Calculations on Ga_In in Ca5Cu2In (Fmmm, #69) (substituted fraction x = 1/4) with GGA-PBEsol yield a D(E) averaged from about 0.4 eV below to about 0.4 eV above EF of 0.687 states/eV per atom.
With r²SCAN, we obtain for Sb_Ni in Cr3Si-type V3Ni (substituted fraction x = 1/8) a D(E) averaged from about 0.4 eV below to about 0.4 eV above EF of 1.207 states/eV per atom.
Calculations on Sb_Se in a sheet of WMoS3Se (substituted fraction x = 1/6) with DFT-LDA (remark: doubtful) yield an E_vac − EF of 5.57 eV.
With r²SCAN, we obtain for Fe5Co2Rh (I4/mmm, #139) a magnetic moment of 2.37 μB per atom.
Calculations on a neutral Ga-on-Pd antisite (4-fold site) in Ca2PtPd3Ga4 (P-4m2) (30-atom cell) with r²SCAN yield a D(E) averaged from about 0.4 eV below to about 0.4 eV above EF of 0.449 states/eV per atom.
Calculations on V_Au[0] (site 1 of 3) in MnAu5Zn2 (Pbam, #55) (supercell size: 32 atoms) with DFT-LDA yield a D(E) averaged from about 0.4 eV below to about 0.4 eV above EF of 0.406 states/eV per atom, a spin polarization P close to the Fermi level of -23.22 %, a net magnetic moment of the simulation cell (spin only) of 15.74 Bohr magnetons and a highest spin moment of any atom of 3.956 Bohr magnetons.
With BEEF-vdW, we obtain for P_N (4-fold site) in Ba5TaN4F2 (Cm, #8) (substituted fraction x = 1/12) a D(E) averaged from about 0.4 eV below to about 0.4 eV above EF of 0.248 states/eV per atom.
Calculations on CsCl-type CoAl with PBEsol+DMFT yield a highest long-lived on-site d-electron moment in the paramagnetic (PM) phase of 0.143 Bohr magnetons and a highest instantaneous on-site magnetic moment of the d electrons of 1.313 Bohr magnetons.
With rVV10, we obtain for a neutral Ag vacancy in Ag2InNiF8 (P2/m) (24-atom cell) a D(E) averaged from about 0.4 eV below to about 0.4 eV above EF of 0.488 states/eV per atom, a spin polarization P close to the Fermi level of 18.98 %, a net magnetic moment of the simulation cell (spin only) of 1.034 Bohr magnetons and a highest spin moment of any atom of 1.061 Bohr magnetons.
Calculations on Fe_Ir in D019 WIr3 (substituted fraction x = 1/18) with MS1 (remark: doubtful: it includes the strain energy of another functional's geometry) yield a substitutional energy of 0.20 eV.
Calculations on As substituting for Si in MnCo2Si (P4/mmm) (1 in 8) with r²SCAN yield an a of 3.904 Å, a lattice parameter c of 2.905 Å, an average nearest-neighbor distance at the 14-coordinate dopant site of 2.618 Å and a change in average atomic volume of 1.076 %.
Calculations on the (100) Hf2ZrCN2 surface (Immm, #71) (film 9.7 angstroms in thickness) with HSE yield an E_vac − EF of 2.79 eV.
Calculations on V_Zn[0] in Mg2Cd2ZnTe5 (I-4m2, #119) (50-site supercell, all Δμ = 0 relative to the elemental phases) with mBEEF (remark: doubtful: it includes the strain energy of another functional's geometry) yield an energy of formation of 3.15 eV.
Calculations on In_Tl[0] in RbTlIn2I4 (P2/m, #10) (32-site supercell, all Δμ = 0 relative to the elemental phases) with GGA-PBEsol yield an energy of formation of 0.41 eV.
Calculations on Y2FeAl2Ga4 (I4/mmm, #139) with PBEsol+SOC yield a calculated Eg of 0.00 eV.
Calculations on Ti8Ta (I4/mmm, #139) with PBEsol+DMFT yield a highest long-lived on-site d-electron moment in the paramagnetic (PM) phase of 0.233 Bohr magnetons, a highest instantaneous on-site magnetic moment of the d electrons of 1.684 Bohr magnetons and a quasi-particle mass in units of the bare band mass of 1.225.
Calculations on a (100)-cut slab of Rh5Ge3 (roughly 14 Å in thickness, outermost Rh sites occupied by Pt) with r²SCAN yield an E_vac − EF of 4.89 eV.
Calculations on In substituting for Ni in rutile NiF2 (P42/mnm) (1 in 8) with PBEsol+DMFT yield a highest long-lived on-site d-electron moment in the paramagnetic (PM) phase of 1.942 Bohr magnetons and a highest instantaneous on-site magnetic moment of the d electrons of 1.957 Bohr magnetons.
With HSE, we obtain for BaAu2InSn (I-4m2, #119) a calculated Eg of 0.00 eV.
Calculations on Cu_Fe (site 2 of 3) in Fe3Co (C2/m, #12) (substituted fraction x = 1/24) with GGA-PBEsol yield a D(E) averaged from about 0.4 eV below to about 0.4 eV above EF of 0.782 states/eV per atom, a spin polarization P close to the Fermi level of -0.73 %, a net magnetic moment of the simulation cell (spin only) of 69.39 Bohr magnetons and a highest spin moment of any atom of 2.587 Bohr magnetons.
With N12-SX, we obtain for Ta_W in a sheet of Ag2WSe4 (substituted fraction x = 1/4) a calculated maximum gap around the Fermi energy of 1.476 eV and a highest spin moment of any atom of 0.066 Bohr magnetons.
Calculations on the (110) Ti6C3O2 surface (C2/m, #12) (film 8.7 angstroms in thickness) with HSE yield a D(E) averaged from about 0.2 eV below to about 0.2 eV above EF of 0.239 states/eV per atom.
Calculations on Ti3IrCo2 (P-3m1) with r²SCAN yield a magnetic moment of 0.44 μB per atom.
With r²SCAN, we obtain for Au_Pt[0] in CaPt4Au8 (C2/m, #12) (26-site supercell, all Δμ = 0 relative to the elemental phases) an energy of formation of 0.09 eV.
With r²SCAN, we obtain for Ni_Mn[0] in Ac2MnNiO6 (C2/m, #12) (40-site supercell, all Δμ = 0 relative to the elemental phases) an energy of formation of 3.66 eV.
With HSE, we obtain for Sn_In (site 1 of 5) in In5GaP4Sb2 (Pm, #6) (substituted fraction x = 1/10) (remark: doubtful: it includes the strain energy of another functional's geometry) a substitutional energy of 1.32 eV.
Calculations on Mn_Cr in TiCr2 (Fd-3m, #227) (substituted fraction x = 1/16) with MACE-MPA-0 (machine-learned potential) yield a substitutional energy of -0.33 eV.
Calculations on the (100) surface of Nb2Te3 (C2/m) (18.6 Å film) with v2-sregTM yield a D(E) averaged from about 0.2 eV below to about 0.2 eV above EF of 0.559 states/eV per atom.
With r2SCAN+D3(BJ)-ATM, we obtain for In_Ga[0] in Cu2In3Ga (P-4m2, #115) (24-site supercell, all Δμ = 0 relative to the elemental phases) (remark: doubtful: it includes the strain energy of another functional's geometry) an energy of formation of -0.13 eV.
Calculations on Rb2In2As2O (C2/m, #12) with GGA-PBEsol yield a bulk elastic modulus of 28 GPa.
When undoped Li3TaO4 (C2/c) is measured, the smallest direct gap is 4.85 eV (diffuse reflectance). With evGW@r2SCAN, we obtain for S substituting for O (site 4 of 4) in beta-Li3TaO4 (C2/c) (1 in 16) a calculated maximum gap around the Fermi energy of 5.886 eV and a calculated energy of the lowest unoccupied state relative to the highest occupied state of 5.886 eV.
Calculations on the (11-20) TaNi2P2 surface (P-3m1, #164) (film 14.6 angstroms in thickness) with TM (remark: doubtful: it includes the strain energy of another functional's geometry) yield an E_surf of 1.78 J/m².